Compound & Symmetry & System & Functional & Remark & E$_{vac}$ − E$_{VBM}$ [eV] & lab value \\
\hline
aluminum nitride (AlN) & #187 & two-dimensional crystal, 1L nanosheet & LDA & - & 5.61 & AlN (P63mc): ionisation energy 9.5 eV (air-exposed epitaxial film, unchanged after sputter and anneal, synchrotron ARUPS) \\
rutile-type ZrO2 & P42/mnm & (001) surface, 4.9 Å film & HSE06@PBE & - & 5.90 & - \\
Sr$_{4}$MgZnN$_{4}$ (100) surface & #65 & 10.8 Å thick layer & r²SCAN & - & 3.17 & - \\
Sb$_{4}$SSe$_{2}$Te$_{3}$ & #8 & two-dimensional crystal, 1L nanosheet & r²SCAN+D3(BJ) & doubtful & 5.28 & - \\
aluminum tantalate (AlTaO$_{4}$) & #60 & (010) slab, 11.3 Å thick layer & PBEsol & - & 7.09 & - \\
Li$_{4}$AgCl$_{5}$ (100) surface & #139 & 7.5 Å thick layer & LAK & - & 6.63 & - \\
GeBiSbTe4 & R3m & sheet, 1 layer & rVV10 & doubtful & 5.17 & - \\
Al$_{2}$TeSe & #160 & two-dimensional crystal, number of layers: 3 & r²SCAN+D3(BJ) & doubtful & 5.53 & - \\
Ga$_{2}$InPAs$_{2}$ (100) surface & #119 & 8.1 Å thick layer & PBE & - & 4.89 & - \\
cadmium selenide (CdSe) & - & (110)-oriented slab, approx. thickness 9 Å, Te instead of the outermost Se & HSE06@PBE & - & 5.65 & - \\
matlockite-type BaFCl (100) surface & - & 6.5 Å thick layer & r²SCAN & - & 6.04 & - \\
GaP & - & (110) film, about 12 Å thick, with As for the outermost P & PBE & - & 5.04 & - \\
Sc$_{2}$In$_{2}$AlN$_{5}$ (010) surface & #44 & 4.6 Å thick layer & PBE & - & 4.20 & - \\
Bi5SbTe9 & Cm & sheet, 1 layer & LDA & - & 5.44 & - \\
tungsten trisulfide (WS$_{3}$) & #130 & two-dimensional crystal, number of layers: 3 & HSE06 & - & 6.20 & - \\
Mo$_{4}$S$_{5}$SeTe$_{2}$ & #8 & two-dimensional crystal, 1L nanosheet & PBE0@PBE & doubtful & 5.62 & - \\
InGaAlP$_{3}$ (010) surface & #8 & 8.0 Å thick layer & PBE & - & 5.47 & - \\
Al$_{2}$PSb (11-20) surface & #156 & 8.2 Å thick layer & r²SCAN+D3(BJ) & - & 5.33 & - \\
BaSrHgAs2 & P3m1 & (11-20) surface, 4.6 Å film & PBE & - & 3.90 & - \\
tellurium (Te) & - & (10-11)-oriented slab, approx. thickness 10 Å, S instead of the outermost Te & HSE06+D3(BJ) & - & 5.83 & - \\
rock-salt SrS & Fm-3m & (001) surface, 12.1 Å film & PBE & - & 4.57 & - \\
InAl$_{2}$BP$_{4}$ (11-20) surface & #156 & 3.8 Å thick layer & PBEsol & - & 5.20 & - \\
Ga2Al3Sb5 & Cm & (11-20) surface, 8.7 Å film & vdW-DF-cx & - & 4.83 & - \\
MgSc$_{2}$GeO$_{6}$ (010) surface & #14 & 5.3 Å thick layer & HSE06 & - & 7.36 & - \\
MgO & Fm-3m & (110) surface, 13.4 Å film & RPBE+D3 & - & 4.50 & MgO (Fm-3m): ionisation energy 9.1 eV (UPS) \\
tantalum pentoxide (Ta$_{2}$O$_{5}$) & #59 & (010) slab, 19.7 Å thick layer & PBE & - & 5.59 & - \\
GaAl2P2N & Imm2 & (100) surface, 5.4 Å film & PBEsol & - & 5.09 & - \\
rock-salt KCl & Fm-3m & (110) surface, 20.3 Å film & PBE+D3(BJ)-ATM & - & 5.80 & KCl (Fm-3m): ionisation energy 8.6 eV (slow-electron absorption) \\
BeZnO$_{2}$ (11-20) surface & #156 & 5.9 Å thick layer & PW91 & - & 6.19 & - \\
rhombohedral bismuth selenide & #166 & two-dimensional crystal, number of layers: 2 & rSCAN & - & 5.90 & - \\
zinc-blende ZnS (110) surface & - & 11.4 Å thick layer & PBE0@PBE & - & 7.27 & ionisation energy 7.5 eV ((110) face, photoemission) \\
gallium selenide (GaSe) & - & two-dimensional crystal & PBEsol & - & 5.85 & - \\